Simulation summary

According to MACE-MPA-0 (machine-learned potential), MnFeCo3Ni3 (C2/m) has a shear modulus (Hill average) of 94.43 GPa, a Young's modulus (Hill average) of 242.5 GPa, a Poisson's ratio (Hill average) of 0.284, a longitudinal speed of sound in a polycrystal of 6.060 km/s, a transverse speed of sound in a polycrystal of 3.328 km/s and an elastic Debye temperature of 492.4 K. According to PET-MAD-S 1.6 (machine-learned potential), ZrTiGe (P-62m) has a shear modulus (Hill average) of 58.54 GPa, a Young's modulus (Hill average) of 149.0 GPa, an elastic constant C11 of 186.7 GPa, an elastic constant C12 of 72.87 GPa, an elastic constant C13 of 79.04 GPa and an elastic constant C33 of 149.9 GPa. According to MACE-MPA-0 (machine-learned potential), ZnRu₂W (P4/mmm) has a shear modulus (Hill average) of 94.76 GPa, a Young's modulus (Hill average) of 251.0 GPa, an elastic constant C11 of 325.4 GPa, an elastic constant C12 of 220.0 GPa, an elastic constant C13 of 190.8 GPa and an elastic constant C33 of 297.2 GPa. At the MACE-MPA-0+D3(BJ) (machine-learned potential) level, Cs4CdHgTe4 (I222) shows a shear modulus (Hill average) of 6.58 GPa, a Young's modulus (Hill average) of 17.45 GPa, a highest zone-centre vibration of the computed cell of 139.2 cm⁻¹, an energy of mixing from Cs2CdTe2 and Cs2HgTe2 in the Ibam structure of 0.504 meV/atom, a Poisson's ratio (Hill average) of 0.326 and a longitudinal speed of sound in a polycrystal of 2.257 km/s. At the PET-OMat-S (machine-learned potential) level, Tl2CSe3 (C2/c) (remark: doubtful: it relaxed to a cell whose proportions differ from the given one's by over 8%) shows a shear modulus (Hill average) of 3.23 GPa, a Young's modulus (Hill average) of 8.16 GPa, a highest zone-centre vibration of the computed cell of 762.1 cm⁻¹, a Poisson's ratio (Hill average) of 0.262, a longitudinal speed of sound in a polycrystal of 1.312 km/s and a transverse speed of sound in a polycrystal of 0.745 km/s. At the MEAM (force field) level, Ni₃Co (Imm2) shows a shear modulus (Hill average) of 94.33 GPa, a Young's modulus (Hill average) of 245.1 GPa, a Poisson's ratio (Hill average) of 0.299, a longitudinal speed of sound in a polycrystal of 6.089 km/s, a transverse speed of sound in a polycrystal of 3.261 km/s and an elastic Debye temperature of 487.6 K. At the MACE-MPA-0+D3(BJ) (machine-learned potential) level, TeAsI (P2₁/m) shows a shear modulus (Hill average) of 12.46 GPa, a Young's modulus (Hill average) of 32.34 GPa and a Poisson's ratio (Hill average) of 0.298. At the PET-MAD-S 1.6 (machine-learned potential) level, SnFrTe₃ (P1̄) shows a shear modulus (Hill average) of 5.48 GPa, a Young's modulus (Hill average) of 14.28 GPa, a Poisson's ratio (Hill average) of 0.303, a longitudinal speed of sound in a polycrystal of 1.908 km/s, a transverse speed of sound in a polycrystal of 1.014 km/s and an elastic Debye temperature of 94.73 K. According to GFN1-xTB (tight binding), VTiN₂ (P4/mmm) has a shear modulus (Hill average) of 76.66 GPa, a Young's modulus (Hill average) of 204.8 GPa, an energy of mixing from TiN and VN in the Fm-3m structure of -200.1 meV/atom, a Poisson's ratio (Hill average) of 0.336, a longitudinal speed of sound in a polycrystal of 6.989 km/s and a transverse speed of sound in a polycrystal of 3.476 km/s. According to DFT (PBEsol), Al₃RhRu₃Ti (P4mm) has a shear modulus (Hill average) of 113.2 GPa, a Young's modulus (Hill average) of 290.0 GPa, an elastic constant C11 of 366.7 GPa, an elastic constant C12 of 149.2 GPa, an elastic constant C13 of 145.4 GPa and an elastic constant C33 of 366.6 GPa. According to r2SCAN meta-GGA, tetragonal hafnia has a shear modulus (Hill average) of 69.22 GPa, a Young's modulus (Hill average) of 186.8 GPa, an elastic constant C11 of 407.6 GPa, an elastic constant C12 of 252.8 GPa, an elastic constant C13 of 68.89 GPa and an elastic constant C33 of 328.5 GPa. Experiment gives HfO2 (P21/c) a shear modulus of 109.2 GPa (powder, sonic resonance at room temperature). Experiment gives HfO2 (phase not stated) a Young's modulus of 220 GPa. According to DFT-LDA, Bi₃ScS₆ (R3̄) has a shear modulus (Hill average) of 15.35 GPa, a Young's modulus (Hill average) of 42.51 GPa, an elastic constant C11 of 81.53 GPa and an elastic constant C12 of 41.66 GPa.